Calculations on Pd in Fm-3m with EAM (force field) yield a GH of 49.38 GPa, a Hill-averaged Young's modulus of 136.6 GPa, an elastic constant C11 of 232.8 GPa, an elastic constant C12 of 175.7 GPa, an elastic constant C44 of 71.29 GPa and a ν_VRH of 0.383. Measurements on it find a shear modulus of 43 GPa (polycrystal), a Young's modulus of 123 GPa (polycrystal, 293 K), a C11 of 227.1 GPa (single crystal, 300 K), a C12 of 176.04 GPa (fcc, single crystal, 300 K, adiabatic), a C44 of 72 GPa (single crystal) and a Poisson's ratio of 0.393 (polycrystal, 291 K, pure, cast). With DFT-LDA, we obtain for CdZn5S2O4 in P3m1 (remark: doubtful) a GH of 32.70 GPa, a Hill-averaged Young's modulus of 89.63 GPa, an elastic constant C11 of 158.0 GPa, an elastic constant C12 of 87.47 GPa, an elastic constant C13 of 88.92 GPa and an elastic constant C33 of 195.9 GPa. Calculations on BiS₂SbSe in R3m, #160 with PET-OMat-S+D3(BJ) (machine-learned potential) yield a GH of 18.45 GPa, a Hill-averaged Young's modulus of 46.99 GPa, an elastic constant C11 of 81.65 GPa, an elastic constant C12 of 28.08 GPa, an elastic constant C13 of 23.29 GPa and an elastic constant C33 of 32.95 GPa. Calculations on Mg2CdZnO4 in Cm with DFT (PBE) yield a GH of 35.64 GPa, a Hill-averaged Young's modulus of 96.47 GPa, a ν_VRH of 0.353, a longitudinal wave velocity of the polycrystalline aggregate of 5.898 km/s and an aggregate shear-wave velocity VS of 2.808 km/s.